First-principles data

compound	symmetry	functional	remark	formation energy [eV/atom]	expt.
MnP-type rhodium monogermanide	-	optB88-vdW	doubtful: it includes the strain energy of another functional's geometry	-0.39	formation enthalpy = -0.59 eV per atom (by direct synthesis calorimetry)
triclinic Ag2Si4Bi5As	P1	r2SCAN	-	0.31	-